Calculated properties

hexagonal MnCoGe
functional: optB86b-vdW
density of states N(E) averaged over approximately E$_{F}$ ± 0.2 eV: 0.788 states/eV per atom
DOS spin polarization near E$_{F}$: -11.18 %
highest spin magnetic moment among all atomic sites: 2.644 μ_B
expt.: ordered moment = 2.4 μB (hexagonal Ni2In-type, for Mn, NMR)

C40 HfSn$_{2}$, (0001) surface plane, 7.6 Å thin film
functional: r²SCAN
density of states N(E) averaged over approximately E$_{F}$ ± 0.2 eV: 0.755 states/eV per atom